DFT results

* zircon-type TmVO₄: mTASK magnetic moment 0.3 μ_B/atom
* W₂Cr₄GeSi (P4/mmm): HSE06 magnetic moment 0.5 μ_B/atom
* L12 TaCo₃ (Pm3̄m), (311) facet, t_film = 6.5 Å: r2SCAN magnetic moment 0.7 μ_B/atom
* Fe₂Al (I4/mmm), (100) facet, t_film = 5.7 Å: r2SCAN magnetic moment 1.8 μ_B/atom
* ZrFeSb (P63mc): PBEsol magnetic moment 0.3 μ_B/atom
* Tm₂Pd₂In (P4/mbm): MS-B86bl magnetic moment 0.6 μ_B/atom
* La₂RuAlO₆ (R3̄): r2SCAN magnetic moment 0.1 μ_B/atom
* MnCo3Ga2 (Cmmm): HSE06 (remark: doubtful: the cells may be in different spin or electronic states, so their differences needn't come from the stated change) magnetic moment 1.1 μ_B/atom
* PuSb (Fm-3m): HSE06 magnetic moment 2.5 μ_B/atom; vs experiment: saturation moment per atom 0.335 μB (magnetization along the easy [100] axis)
* SrLaZn₂Si₂, (11-20) film, ca. 8 Å thick, in the ordered crystal's own setting, outermost La sites occupied by Ce: PBEsol magnetic moment 0.1 μ_B/atom
* CeAl, (110) film, about 9 Å thick: PBEsol+SOC magnetic moment 0.4 μ_B/atom
* SrCuMnSe3 (P21/m), (010) surface, 7.8 Å film: HSE06 magnetic moment 0.7 μ_B/atom